Simulation summary

Task: estimate the GGA-PBEsol result for Mg3Ti4 (space group P6/mmm, no. 191) (keeping the Ti4Al3 lattice).
Answer: density of states within about 0.2 eV of the Fermi energy 1.423 states/eV per atom

Q: What does rev-vdW-DF2 give for BaRh2GeAs (space group I4mm)?
A: The compression modulus is 74 GPa.

Q: What does MACE-MPA-0 (machine-learned potential) give for BaO8Sr (space group C2, no. 5)?
A: The E_form is -1.3 eV atom⁻¹.

Q: What does PET-OMat-S (machine-learned potential) give for AsHg2PSr2 (space group P-6m2, no. 187)?
A: The c11 is 42.39 GPa, the c12 is 67.07 GPa, the c13 is 24.19 GPa, the c33 is 47.38 GPa and the c44 is 15.73 GPa.

Q: What does PET-MAD-S 1.6 (machine-learned potential) give for AsBiSb2Y4 (space group Cmmm, no. 65)?
A: The atomic volume is 29 Å³/atom.

Task: estimate the r2SCAN+SOC result for L12-ordered NiPt3.
Answer: density of states within about 0.2 eV of the Fermi energy 1.337 states/eV per atom, maximum spin magnetic moment on a single atom 0.969 μ_B and maximum absolute m_orb over all atomic sites 0.079 μ_B

Task: estimate the EAM (force field) result for MoCo5 (space group P-62m).
Answer: atomic volume 12 Å³/atom

Q: What does PET-OMAD-S (machine-learned potential) give for Ag2Mg2P4Sr3 (space group P-3m1, no. 164) ((10-10) biaxial strain, ε = +1%)?
A: The atomic volume is 23 Å³/atom.

Task: estimate the PET-OMAD-S (machine-learned potential) result for BiLa2O2 (space group I4/mmm, no. 139) ([001], [100] shear strain component = +1.12%) (remark: without LO-TO splitting).
Answer: top zone-centre optical mode 449 cm^-1

Q: What does GGA-PBEsol give for Al9Ni2Sr (space group P6/mmm, no. 191)?
A: The atomic volume is 17 Å³/atom.

Q: What does r2SCAN meta-GGA give for SrCuSi (space group P-6m2) (on the lattice of SrGaSi)?
A: The avg. NN distance r_NN is 2.735 Å and the average of the 3 shortest interatomic distances from the Cu site is 2.413 Å.

Q: What does r2SCAN meta-GGA give for Ag2BaPd (space group R-3m, no. 166)?
A: The density of states within about 0.2 eV of the Fermi energy is 0.446 states/eV per atom, the ⟨v_F⟩ is 6.030 10⁵ m/s, the ħω_p (directional average) is 4.517 eV, the ħω_p,ab is 5.102 eV, the Drude plasma frequency for light polarized along c is 3.025 eV and the direction-averaged ρλ is 17.82 10⁻¹⁶ Ω m².

Q: What does HSE06 hybrid DFT give for AsGa3InSb3 (space group Cm, no. 8) (remark: without LO-TO splitting)?
A: The top zone-centre optical mode is 166 cm^-1.

Q: What does HSE06 hybrid DFT give for Cd3MgO4 (space group Pmmm, no. 47)?
A: The atomic volume is 12 Å³/atom.

Task: estimate the MS-PBEl result for Ag3Al (space group Pm-3m, no. 221) (keeping the Ag3In lattice).
Answer: density of states within about 0.2 eV of the Fermi energy 0.314 states/eV per atom and ⟨v_F⟩ 11.47 10⁵ m/s

Task: estimate the HSE06 hybrid DFT result for AlGaIn2Se4 (space group C2, no. 5) ((001) biaxial strain, ε = +1.5%).
Answer: calculated E_g^dir 2.306 eV

Task: estimate the MACE-MPA-0 (machine-learned potential) result for Al4As3Sb (space group R3m, no. 160).
Answer: atomic volume 25 Å³/atom

Q: What does RPA@r2SCAN give for Pt2SSe (space group Fmmm, no. 69)?
A: The E_form is -0.4 eV atom⁻¹.

Q: What does DFT-LDA give for zinc telluride (uniaxial strain ε = +1.6% along [111])?
A: The atomic volume is 28 Å³/atom.
Experimentally, unstrained ZnTe (F-43m) has a volume of 28.08 Å³/atom (diffraction).

Task: estimate the r2SCAN meta-GGA result for Nb6RhPt (space group Pm-3).
Answer: volumetric mass density 10.36 g/cc, avg. NN distance r_NN 2.646 Å, lattice parameter a 5.157 Å, avg. distance from Pt to its 12 NNs 2.885 Å and avg. distance from Rh to its 12 NNs 2.880 Å

Task: estimate the GGA-PBEsol result for A15 vanadium-gallium.
Answer: E_form -0.2 eV atom⁻¹

Task: estimate the vdW-DF-C09 result for ZnSnSb2 (space group I-42d) (-3% uniaxial strain along [110]).
Answer: lowest zone-centre optic mode frequency (negative when imaginary) 41.96 cm^-1

Q: What does MACE-MPA-0 (machine-learned potential) give for As4B4InN (space group R3m, no. 160) ((10-10) biaxial strain, ε = -1.2%)?
A: The atomic volume is 14 Å³/atom.

Task: estimate the PBEsol+D3 result for Al2GaSb3 (space group I-4m2, no. 119) (at 1 GPa).
Answer: atomic volume 28 Å³/atom

Q: What does GGA-PBEsol give for AsB4PSb2 (space group R3m, no. 160)?
A: The E_form is 0.2 eV atom⁻¹.

Q: What does HSE06 hybrid DFT give for CdPb2S2Se (space group Cm, no. 8) ((001) biaxial strain, ε = +1%)?
A: The calculated E_g^dir is 1.630 eV.

Q: What does HSE06 hybrid DFT give for Ag2GeHgSe2Te2 (space group C2, no. 5)?
A: The calculated band gap E_g is 0.4 eV.

Q: What does r2SCAN meta-GGA give for Ba2SiS2Se2 (space group P21/m)?
A: The E_form is -1.8 eV atom⁻¹.

Task: estimate the GGA-PBEsol result for Ca2MgNP (space group P4/mmm, no. 123).
Answer: lowest zone-centre optic mode frequency (negative when imaginary) 18.24 cm^-1

Task: estimate the BEEF-vdW result for CuAu-type copper indium sulfide ((110) biaxial strain, ε = +1.5%) (remark: without LO-TO splitting).
Answer: top zone-centre optical mode 277 cm^-1
As measured, unstrained CuInS2 (I-42d) has a highest zone-centre phonon of 328 cm⁻¹ (infrared spectroscopy).

Q: What does M11 give for Rb2CdO2 (space group I4/mmm)?
A: The calculated E_g^dir is 7.785 eV.

Q: What does r2SCAN meta-GGA give for NNiSiSr (space group P4/nmm, no. 129)?
A: The basal-plane ρ_e-ph at 300 K is 35.18 μΩ·cm, the phonon-limited resistivity along the c axis at 300 K is 122.8 μΩ·cm, the electron-phonon coupling parameter is 0.363 and the electronic mean free path at T = 300 K is 5.302 nm.